DFT results

| compound | symmetry | case | method | remark | computed band gap [eV] | measured |
|---|---|---|---|---|---|---|
| CdHgTe2 | P4/mmm | - | LDA | - | 0.00 | - |
| Hf2S2SeTe | P21/m | - | BEEF-vdW | - | 0.00 | - |
| C5H5BO4 | P21/c | -2.4% biaxial strain in the (001) plane | DD-RSH-CAM | - | 5.02 | - |
| BiCu2LaO2Te2 | Cm | - | SOGGA | - | 0.30 | - |
| brannerite-type zinc metavanadate | C2/m | uniaxial strain ε = +1% along [001] | HSE12 | - | 4.14 | unstrained ZnV2O6 (C2/m): band gap 2.09 eV (powder, diffuse reflectance) |
| Zn2Hg2SnSe5 | R3m | - | r2SCAN+rVV10 | doubtful: the gap is so narrow that the bands may be crossed or inverted | 0.13 | - |
| Al2Au6Ni3Ir | P3m1 | - | PBEsol | - | 0.00 | - |
| YHfNi2 | P4/mmm | on the lattice of YHfIr2 | PBEsol | - | 0.00 | - |
| CsPo | Pbam | biaxial ε_∥ = +2%, (001) plane | DD-r2SCANH | - | 1.62 | - |
| AuBiTe | C2/c | - | HSE06 | - | 0.48 | - |
| GaTi3C | Pm-3m | biaxial ε_∥ = +1.5%, (001) plane | PBEsol+SOC | - | 0.00 | - |
| SnBa6O8 | Fm-3m | biaxial ε_∥ = -1.5%, (001) plane | HSE06 | - | 2.87 | - |
| PbTe | P63mc | on the lattice of HgTe | WC | - | 0.29 | unstrained PbTe (face-centred cubic): band gap 0.29 eV |
| NbInF8 | Amm2 | - | GW (G₀W₀@PBEsol) | - | 7.09 | - |
| PbSiGe2 | Pmm2 | -1.5% biaxial strain in the (001) plane | HSE06 | - | 0.00 | - |
| RhIrRu4Si2 | P-4m2 | using the Fe4IrRhSi2 cell parameters | HSE06 | - | 0.00 | - |
| ZrZnN2 | I41/amd | - | PBEsol | - | 0.68 | - |
| lanthanum vanadium trioxide (LaVO3) | C2/m | - | PBEsol | doubtful: it relaxed to a cell whose proportions differ from the given one's by over 8% | 0.00 | LaVO3 (Pnma): optical gap 1.0 eV (indirect absorption edge, approximate) |
| Mo5W4Al | P4/mmm | - | LDA | - | 0.00 | - |
| Sn8GeC7 | P-4 | - | HSE06 | - | 0.00 | - |
| Pd3IrGe4 | Pm | - | r²SCAN | - | 0.00 | - |
| Mo13Nb3 | Amm2 | biaxial ε_∥ = -1.6%, (001) plane | HSE06 | - | 0.00 | - |
| dilithium oxide (Li2O) | P42/mnm | - | DD-PBE0 | - | 6.60 | Li2O (Fm-3m): band gap 8.0 eV |
| Mg2AlSi2 | Immm | +0.8% uniaxial strain along [010] | r2SCAN+D3(BJ) | - | 0.00 | - |
| bismuthyl iodide (BiOI) | - | nanosheet, under an in-plane biaxial strain of +2.25% | r²SCAN | - | 1.70 | - |
| double perovskite barium magnesium tungstate | - | - | r²SCAN | - | 3.28 | - |
| CuPt2Zr | I4/mmm | - | MS0 | - | 0.00 | - |
| Al3AgNiPtZr3 | P-6 | - | HSE06 | - | 0.00 | - |
| beta-CuCNS | P63mc | - | PBEsol | - | 1.89 | band gap 3.6 eV |
| Mo2Ag3CuTe8 | F222 | biaxial ε_∥ = -1%, (010) plane | HSE06 | - | 0.38 | - |
| hexagonal diamond elemental silicon | P63/mmc | biaxial ε_∥ = -3.6%, (11-20) plane | HSE06 | doubtful: so small a gap may close between the k-points | 0.05 | unstrained Si (4-layer polytype, P63/mmc): band gap 1.2 eV (optical transmission) |
| Ni2W | C2/m | - | HSE06 | - | 0.00 | - |